- wurtzite zinc oxide (space group P6₃mc): LAK elastic tensor component C33 241 GPa, elastic tensor component C44 40.4 GPa, elastic tensor component C66 42.1 GPa; vs experiment: C33 = 210.9 GPa (single crystal), C44 = 44 GPa (hexagonal), C66 = 44.29 GPa (wurtzite)
- rock-salt yttrium nitride, at the r2SCAN geometry: HSE06 theoretical electronic band gap 1.10 eV; vs experiment: band gap = 1.5 eV
- O₅S₂Sm₂Ti₂ (space group I4/mmm): r²SCAN+D3 length of lattice vector a 3.806 angstrom, cell parameter along the c axis 23.019 angstrom; vs experiment: a = 3.819, c = 22.964 Å (diffraction)
- Nb3Au (space group Pm-3n): optB88-vdW formation energy from the elements -0.10 eV atom⁻¹
- tetragonal AuBr₃Cs perovskite (space group I4/mmm): rVV10 mean atomic volume 34.4 Å³ per atom
- Bi₂Cl₃Cs₃I₆ (space group P3̄m1): HSE06 theoretical Eg (direct) 2.89 eV; vs experiment: optical gap = 2.07 eV
- AgSe₂Tl (space group P3̄1m): r2SCAN formation energy from the elements 0.05 eV atom⁻¹
- galenobismutite (Bi₂PbS₄): PBE0 (remark: it relaxed far from the starting structure) shear modulus (isotropic average) 18.1 GPa, effective isotropic Young modulus Y 44.7 GPa, isotropic transverse contraction ratio 0.235, elastic tensor component C11 34.3 GPa, elastic tensor component C12 14.8 GPa, elastic tensor component C13 0.3 GPa
- Cd₆Yb (space group I23): PBE formation energy from the elements -0.19 eV atom⁻¹
- pyrochlore silver antimonate: PBE mean atomic volume 14.2 Å³ per atom; vs experiment: volume = 13.44 Å³/atom (298 K, diffraction)
- rutile titanium dioxide: rVV10 length of lattice vector a 4.648 angstrom, cell parameter along the c axis 2.982 angstrom; vs experiment: a = 4.594, c = 2.959 Å (rutile)
- Mn5Si3-type Si₃Y₅: BEEF-vdW, with its ensemble's spread formation energy from the elements -0.72 eV atom⁻¹